How well do first-principles methods describe α-NbO2 (I41/a)?

### Grüneisen parameter at 300 K
| source | value | notes |
|---|---|---|
| r²SCAN | 0.55 | calculated |
| r2SCAN, quasi-harmonic to first order | 0.59 | calculated |
| lab | 1.226 | tetragonal, 296 K, thermodynamic, from measured expansion, bulk modulus and heat capacity |
| lab | 1.239 | tetragonal, 298 K, Hill average from single-crystal constants, ultrasonic pulse |

### C11
| source | value | notes |
|---|---|---|
| LDA | 355 GPa | calculated |
| revPBE | 308 GPa | calculated |
| HSEsol | 460 GPa | calculated |
| GGA-PBEsol | 372.4 GPa | calculated |
| PBE0 | 435 GPa | calculated |
| vdW-DF2 | 329 GPa | calculated |
| PBE+D3 | 366 GPa | calculated |
| GGA-PBE | 341 GPa | calculated |
| BEEF-vdW | 323 GPa | calculated |
| B3LYP | 405 GPa | calculated |
| HSE | 430 GPa | calculated |
| RPBE | 295 GPa | calculated |
| r²SCAN | 395 GPa | calculated |
| BLYP | 320 GPa | calculated |
| lab | 433 GPa | low-temperature phase (distorted rutile), at low temperature |

### Longitudinal speed of sound
| source | value | notes |
|---|---|---|
| vdW-DF2 | 7.45 km/s | calculated |
| r2SCAN+rVV10 | 7.84 km/s | calculated |
| GGA-PBEsol | 7.53 km/s | calculated |
| revPBE | 7.27 km/s | calculated |
| r²SCAN | 7.81 km/s | calculated |
| r2SCAN+D4 | 7.83 km/s | calculated |
| revPBE+D3 | 7.46 km/s | calculated |
| MACE-MPA-0 (machine-learned potential) | 7.298 km/s | calculated |
| r2SCAN+D3 | 7.84 km/s | calculated |
| PET-OMat-S (machine-learned potential) | 7.777 km/s | calculated |
| LDA | 7.53 km/s | calculated |
| GGA-PBE | 7.45 km/s | calculated |
| BLYP | 7.4 km/s | calculated |
| HSE | 7.95 km/s | calculated |
| lab | 7.832 km/s | tetragonal, 296 K, Hill average from single-crystal constants, ultrasonic pulse |
| lab | 7.877 km/s | tetragonal, 298 K, Hill average from single-crystal constants, ultrasonic pulse |

### Static dielectric constant
| source | value | notes |
|---|---|---|
| PBE0 | 23.6 | calculated |
| LDA | 55.9 | calculated |
| r2SCAN+rVV10 | 31.8 | calculated |
| GGA-PBE | 40 | calculated |
| revPBE | 36 | calculated |
| r²SCAN | 30.9 | calculated |
| PBE+D3 | 43.1 | calculated |
| BLYP | 35.4 | calculated |
| RPBE | 34.9 | calculated |
| revPBE+D3 | 40.9 | calculated |
| GGA-PBEsol | 51.6 | calculated |
| r2SCANh | 25.7 | calculated |
| r2SCAN+D3 | 31.4 | calculated |
| r2SCAN+D4 | 31.3 | calculated |
| lab | 17.5 | low-temperature tetragonal, along c, 298 K, IR reflectance oscillator fit |
| lab | 28 | low-temperature phase (distorted rutile), in the basal plane, 298 K, IR reflectance oscillator fit |

### C33
| source | value | notes |
|---|---|---|
| MACE-MPA-0 (machine-learned potential) | 327.2 GPa | calculated |
| r²SCAN | 392 GPa | calculated |
| vdW-DF2 | 322 GPa | calculated |
| GGA-PBE | 352 GPa | calculated |
| PBE+D3 | 372 GPa | calculated |
| r2SCANh | 408 GPa | calculated |
| BEEF-vdW | 333 GPa | calculated |
| GGA-PBEsol | 393 GPa | calculated |
| HSE | 409.7 GPa | calculated |
| PBE0 | 411 GPa | calculated |
| LDA | 426 GPa | calculated |
| SevenNet-l3i5 (machine-learned potential) | 343.3 GPa | calculated |
| r2SCAN+rVV10 | 401 GPa | calculated |
| BLYP | 328 GPa | calculated |
| lab | 388 GPa | 295 K, ultrasonic velocities |

### Cohesive energy
| source | value | notes |
|---|---|---|
| r2SCAN+rVV10 | 6.99 eV/atom | calculated |
| diffusion Monte Carlo, on the r2SCAN structure | 6.85 eV/atom | calculated |
| r²SCAN | 6.83 eV/atom | calculated |
| lab | 6.9272 eV per atom | tetragonal, 0 K |